Compound, Space group, Case, Theory, Work function φ [eV], measured
HfMoN₂ (hafnium molybdenum nitride), "P6̄m2, #187", "(112̄0) surface plane, 7.4 Å slab", DFT (PBEsol), 4.0, -
Ni₂La₃B₂N₃(100) surface, "I4/mmm, #139", 7.4 Å slab, DFT (PBEsol), 2.7, -
TaReSi4, C2/m, "(100) surface, 7.9 Å film", DFT (PBE), 4.9, -
TiNbN₂ (titanium niobium nitride), "P6̄m2, #187", "(112̄0) surface plane, 5.9 Å slab", PW91, 3.4, -
orthorhombic RuTe₂(100) surface, -, 8.0 Å slab, rev-vdW-DF2, 4.1, -
YB2, -, "(11-20) film, about 10 Å thick", DFT-LDA, 2.8, -
MnP-type NiSi(001) surface, "Pnma, #62", 11.0 Å slab, r2SCAN meta-GGA, 4.5, NiSi (Pnma): work function 4.82 eV
PdNiSi2, -, "(010) film, about 12 Å thick (on the ordered crystal's own axes), with Ir for the outermost Pd", DFT (PBEsol), 4.8, -
ordered Ta₀.₅Nb₀.₅Ru(110) surface, "P4/mmm, #123", 6.4 Å slab, DFT-LDA, 4.6, -
fcc Cu(111) surface, -, 4.1 Å slab, PBE+D3, 4.7, "work function 4.9 eV (fcc, (111) face, STM local work function spectroscopy)"
hcp Ti(0001) surface, -, 9.2 Å slab, DFT (PBE), 4.5, "work function 4.45 eV (hcp, (0001) face)"
TaNb₂N₃ (tantalum niobium nitride), "R32, #155", "(101̄0) surface plane, 5.9 Å slab", rev-vdW-DF2, 4.3, -
FeRh intermetallic, -, "slab model of the (110) surface, around 11 angstroms thick, outermost iron swapped out for magnesium", DFT (PBE), 4.2, -
SrScSi₄ (strontium scandium silicide), "I4̄m2, #119", "(100) surface plane, 8.4 Å slab", DFT-LDA, 3.6, -
Hf₄CN₃(010) surface, "C2/m, #12", 6.4 Å slab, r2SCAN meta-GGA, 3.4, -
ordered W₀.₅Mo₀.₅(010) surface, "Imma, #74", 4.4 Å slab, DFT (PBE), 4.6, -